| compound | symmetry | system | functional | remark | result | experiment |
|---|---|---|---|---|---|---|
| Na2AcLuTe4 | P2/m, No. 10 | - | HSE06 | - | calculated minimum direct energy gap 2.139 eV | - |
| TiTaNb2 | F-43m, No. 216 | - | PET-OMAD-S (machine-learned potential) | without LO-TO splitting | maximum zone-center phonon frequency (no LO-TO splitting) 218 cm⁻¹ | - |
| LaCuSi | P63/mmc, No. 194 | -1.5% [11-20] uniaxial strain | r2SCAN+SOC | - | calculated VBM–CBM gap 0.0 eV | - |
| ordered CaS0.5Se0.5 | R-3m, No. 166 | -0.75% [0001] uniaxial strain | PBEsol on HSE06 bands with spin–orbit coupling | - | 300 K electron mobility averaged over x, y and z 71.56 cm² V⁻¹ s⁻¹; μe along the stress axis at 300 K 71.67 cm² V⁻¹ s⁻¹; average μe perpendicular to the stress direction at T = 300 K 71.51 cm² V⁻¹ s⁻¹; direction-averaged hole drift mobility at 300 K 36.35 cm² V⁻¹ s⁻¹; 300 K mobility of holes in the loading direction 25.86 cm² V⁻¹ s⁻¹; 300 K mobility of holes averaged over directions perpendicular to the stress 41.59 cm² V⁻¹ s⁻¹ | - |
| K3YLu2Te6 | C2/m, No. 12 | - | PBEsol | - | bulk elastic modulus 31 GPa | - |
| YInSc2Al2N6 | Cm, No. 8 | [001], [010] shear strain component = +4.5% | PET-OMAD-S (machine-learned potential) | - | strain energy per atom 10.39 meV/atom; shear stress 6.752 GPa | - |
| ZrNi2P2 | I4/mmm, No. 139 | (100) plane strained biaxially by -0.5% | HSE06 | - | volume per atom 13 A^3/atom | - |
| ScZrZn | P4/nmm, No. 129 | - | HSE06 | - | bulk elastic modulus 83 GPa | - |
| silicon disulfide (SiS2) | Fdd2, No. 43 | - | PBEsol | - | ω_max(Γ) of the simulation cell 595.5 cm⁻¹ | - |
| Ca3PdAs4 | Immm, No. 71 | same cell size and shape as Sr3PdAs4 | LDA | - | calculated VBM–CBM gap 0.0 eV | - |
| Ti3AuN | Pm-3m, No. 221 | (001) plane strained biaxially by +3% | HISS | doubtful: the cells may be in different spin or electronic states, so their differences needn't come from the stated change | lowest ω_opt(Γ) (< 0 if imaginary) 128.6 cm⁻¹ | - |
| Zn3PI3 | Pm, No. 6 | - | PET-OMAD-S (machine-learned potential) | without LO-TO splitting | maximum zone-center phonon frequency (no LO-TO splitting) 381 cm⁻¹ | - |
| Ga2PbBr6 | R3 | -4.5% biaxial strain in the (0001) plane | LDA | - | calculated minimum direct energy gap 2.508 eV | - |
| K2Au2Se3S | Amm2 | on the lattice of Rb2Au2Se3S | r2SCAN+SOC | - | calculated minimum direct energy gap 1.371 eV | - |
| magnesium nitride (Mg3N2) | R-3c, No. 167 | - | DD-RSH-CAM | - | calculated minimum direct energy gap 2.521 eV | Mg3N2 (Ia-3): band gap = 2.8 eV |
| ZrGa2-type TiAl2 | - | [100], [001] shear strain component = +6.75% | HSE06 | - | lowest ω_opt(Γ) (< 0 if imaginary) 220.7 cm⁻¹ | - |
| hafnium monosilicide (HfSi) | Fm-3m, No. 225 | - | r2SCAN | - | near-Fermi-level density of states (DOS, window half-width ≈ 0.2 eV) 0.240 states/eV per atom; mean Fermi velocity ⟨vF⟩ 4.807 10⁵ m/s; Drude plasma energy ħω_p averaged over directions 2.651 eV; ⟨ρλ⟩ (orientational average) 36.64 10⁻¹⁶ Ω m² | - |
| Al3As2Sb | I-4m2, No. 119 | - | PET-OMAD-S (machine-learned potential) | - | lowest ω_opt(Γ) (< 0 if imaginary) 69.18 cm⁻¹; lattice thermal conductivity at 300 K, averaged over x, y and z 31.72 W/(m·K); 300 K lattice thermal conductivity (LTC) transverse to the c axis 35.91 W/(m·K); κl,avg (300 K, no isotope scattering) 32.08 W/(m·K) | - |
| Ti2Ru2C3N | Cmmm, No. 65 | - | r2SCAN | - | near-Fermi-level density of states (DOS, window half-width ≈ 0.2 eV) 0.631 states/eV per atom | - |
| Ba3Mg3SbAs2H3 | R3, No. 146 | - | r2SCAN | - | volume per atom 24 A^3/atom | - |
| germanium carbide (GeC) | R-3m, No. 166 | - | HSE06 | - | calculated VBM–CBM gap 1.2 eV | - |
| Sc3Ir3Co3Al2In | Imm2, No. 44 | - | PET-OMat-S (machine-learned potential) | - | volume per atom 15 A^3/atom | - |
| GaBr2I | P-1, No. 2 | external pressure of 6 GPa | PET-MAD-S 1.6+D3(BJ) (machine-learned potential) | - | lowest ω_opt(Γ) (< 0 if imaginary) 48.66 cm⁻¹ | - |
| Au2CaSiTe4 | I-42m, No. 121 | - | PBE0 | - | calculated minimum direct energy gap 1.780 eV | - |